Compound; Symmetry; System; observed; Theory; Remark; Result
TaWAl10; P312; -; -; GGA-PBEsol; doubtful; DOS near E_F (about ±0.4 eV) 0.294 states/eV per atom
Ti2Hf3Nb2C7; Imm2; -; -; GGA-PBEsol; -; DOS near E_F (about ±0.4 eV) 0.245 states/eV per atom
AgMn₃N; P-4m2; -; AgMn3N (Pm-3m): ordered moment 3.1 μB (for Mn, at 4.2 K); r2SCAN meta-GGA; -; "DOS near E_F (about ±0.4 eV) 0.472 states/eV per atom; maximum atom-resolved spin moment 3.675 Bohr magnetons"
Ga₃B₃N₄P₂; P3m1; under 4.5 GPa pressure; -; DFT-LDA; -; DOS near E_F (about ±0.4 eV) 0.263 states/eV per atom